First-principles data

ordered Mg0.5Cd0.5S (No. 115), (001) in-plane biaxial strain of +1% by GW (G0W0@PBE) => calculated minimum direct band gap 3.331 eV
tantalum hafnium carbide TaHfC2 (No. 164) by DFT-LDA => bulk modulus 282 GPa
β-LiPb (Pm-3m) by LAK => atomic volume 24 Å3/atom [measured: volume 21.84 Å³/atom (diffraction)]
periclase (magnesia) by GW (G0W0@PBE) => calculated minimum direct band gap 7.153 eV [measured: band gap 8.0 eV (NaCl type)]